Q: What does DD-RSH-CAM give for tetragonal BaSrCa4P2Sb2 [I4mm]?
A: The computed minimum vertical band gap is 2.422 eV.

Task: estimate the r²SCAN result for monoclinic potassium tetrachloroaurate(III) (KAuCl4) [P2_1/c] (+2.4% axial strain along [010] at fixed cross-section).
Answer: electron effective mass m* 0.99 mₑ

Q: What does HSE06+D3 give for trigonal Zr2Sn2S5Se3 [P3m1]?
A: The computed E_gap is 1.28 eV.

Q: What does GGA-PBEsol give for tetragonal AlCrRh4Ga2 [P4/mmm]?
A: The density of electronic states g(E) within roughly 0.4 eV on either side of the Fermi level is 0.554 states/eV per atom and the largest atomic spin magnetic moment is 2.724 μ_B.

Task: estimate the GGA-PBEsol result for monoclinic Cs2AlGaS4 [C2] (remark: without LO-TO splitting).
Answer: highest phonon wavenumber at q = 0 (without LO–TO splitting) 473 cm-1

Q: What does SevenNet-0 (machine-learned potential) give for SiO2 [P1]?
A: The volume per atom is 17.5 Å3/atom.
Measurements on SiO2 (P1) find a volume of 14.74 Å³/atom (diffraction).

Q: What does GGA-PBEsol give for Fe3Ni5 [P4/mmm] (at 6 GPa)?
A: The magnetization M is 1.29 μ_B/atom.

Q: What does rev-vdW-DF2 give for trigonal Zr3S4SeTe [P3m1]?
A: The volume per atom is 23.9 Å3/atom.